DFT results

With PBEsol, we obtain for Re2GaC (P63/mmc, No. 194) a volume of 12 Å³/atom. Calculations on Ag2GeTe3 (Imm2, No. 44) with HSE06 yield a density of states within about 0.2 eV of the Fermi level of 0.108 states/eV per atom. With PBEsol, we obtain for WTi2TaC4 (R3m, No. 160) a lowest optical phonon at the zone centre (negative if imaginary) of 92.93 cm⁻¹. With r²SCAN, we obtain for PNO (Cc, No. 9) (+3% biaxial strain in the (001) plane) a volume of 13 Å³/atom. With r²SCAN+rVV10, we obtain for TeSe2 (R-3m) a volume of 28 Å³/atom. With HSE06, we obtain for CaHfSb (P4/nmm) an elastic constant C33 of 115.8 GPa, an elastic constant C44 of 38.60 GPa, a Poisson's ratio (Hill average) of 0.240, a longitudinal speed of sound in a polycrystal of 4.118 km/s, a transverse speed of sound in a polycrystal of 2.408 km/s and an elastic Debye temperature of 267.5 K. With HSE06, we obtain for BeHg2Te3 (Cmc21, No. 36) a lattice constant a of 13.17 Å, a lattice constant b of 7.623 Å, a lattice constant c of 7.212 Å, a density of 7.274 g/cm³, a mean distance to the nearest neighbour of 2.570 Å and a mean distance from Te to its nearest neighbour of 2.442 Å. Calculations on NbRuCo2 (P4/mmm, No. 123) (+3% shear strain between [001] and [110]) with HSE06 yield a density of states within about 0.2 eV of the Fermi level of 0.545 states/eV per atom, a mean Fermi velocity of 5.095 10⁵ m/s, an energy relative to the unstrained cell of 6.387 meV/atom and a shear stress of 5.562 GPa. With PBEsol, we obtain for ordered Sr0.5Ca0.5Sb2 (P-1, No. 2) (+0.5% biaxial strain in the (001) plane) an energy relative to the unstrained cell of 0.348 meV/atom and a mean in-plane stress, positive in tension of 0.425 GPa. With r²SCAN, we obtain for Al3BN2P2 (Cm, No. 8) a mean distance from the P site to its first shell of neighbours of 2.138 Å. Calculations on Mg5ZnO6 (P2/m, No. 10) with optB88-vdW yield a volume of 10 Å³/atom. With PBEsol, we obtain for WO3 (Pbcm, No. 57) (-0.75% uniaxial strain along [100]) a computed smallest direct gap of 1.232 eV. Experimentally, unstrained WO3 (P21/c) has a smallest direct gap of 3.5 eV (direct optical gap, photoelectrochemical). With r²SCAN, we obtain for BaSr5S2Se4 (C2/m, No. 12) a hole mass (harmonic mean over directions) of 0.571 m_e, a highest zone-centre vibration of the computed cell of 201.8 cm⁻¹ and an energy of mixing from Ba3SSe2 and Sr3SSe2 in the Immm structure of 9.667 meV/atom. Calculations on V2Si (I4/mcm) with optPBE-vdW yield a lowest optical phonon at the zone centre (negative if imaginary) of 133.8 cm⁻¹. Calculations on CaYCuAl (F-43m) with PBEsol yield a lowest optical phonon at the zone centre (negative if imaginary) of 74.08 cm⁻¹. With r²SCAN+rVV10, we obtain for PbSiC3 (R-3m, No. 166) a lowest optical phonon at the zone centre (negative if imaginary) of -489.5 cm⁻¹. Calculations on Pd4AuIn (P-1, No. 2) with PBEsol yield a density of states within about 0.4 eV of the Fermi level of 0.622 states/eV per atom. With HSE06, we obtain for AlBiO3 (C2/m, No. 12) a computed band gap of 3.6 eV. Calculations on γ-SeO2 with B3LYP yield a computed smallest direct gap of 5.653 eV. With PET-OMat-S (machine-learned potential), we obtain for Na6S2Se (I4/mmm, No. 139) a volume of 25 Å³/atom. With PBEsol, we obtain for Heusler MnNi2Al a density of states within about 0.2 eV of the Fermi level of 0.671 states/eV per atom, a mean Fermi velocity of 4.211 10⁵ m/s, a spin polarisation near the Fermi level of -32.25 % and a largest spin moment on one atom of 3.250 μB. Calculations on CuSnBi (F-43m) with PBEsol yield a formation energy of 0.1 eV/atom. Calculations on Hf2Mo2SSe5Te2 (Pm, No. 6) with MS-B86bl yield a density of states within about 0.4 eV of the Fermi level of 0.553 states/eV per atom. Calculations on Nb2ZnC (P63/mmc, No. 194) with r²SCAN yield a volume of 15 Å³/atom. With r²SCAN+D3(BJ), we obtain for YRu (P63/mmc, No. 194) a density of states within about 0.2 eV of the Fermi level of 0.394 states/eV per atom and a mean Fermi velocity of 6.919 10⁵ m/s. With HSE06, we obtain for AcAg2BS4 (I222, No. 23) (-1.2% uniaxial strain along [100]) (remark: doubtful) an energy relative to the unstrained cell of 0.731 meV/atom and a uniaxial stress, positive in tension of -0.987 GPa. Calculations on SrCaZrPbO6 (R3, No. 146) with evGW0@PBEsol yield a computed smallest direct gap of 3.960 eV. Calculations on Hf2ThO3I6 (Cm, No. 8) with rVV10 yield a formation energy of -2.2 eV/atom. With r²SCAN, we obtain for TiRu5 (Cmmm, No. 65) a volume of 14 Å³/atom. Calculations on TaCu3 (P-6m2, No. 187) with WC yield a density of states within about 0.2 eV of the Fermi level of 0.521 states/eV per atom and a mean Fermi velocity of 5.449 10⁵ m/s. Calculations on 1T-PtS2 with LDA (remark: doubtful: it relaxed to a cell whose proportions differ from the given one's by over 8%) yield a volume of 16 Å³/atom. Experimentally, it has a volume of 18.26 Å³/atom (diffraction). Calculations on KBa2SbO (P4/mmm, No. 123) with PBEsol yield a shear modulus (Hill average) of 27.54 GPa, a Young's modulus (Hill average) of 67.50 GPa, an elastic constant C11 of 80.72 GPa, an elastic constant C12 of 29.46 GPa and an elastic constant C13 of 17.55 GPa.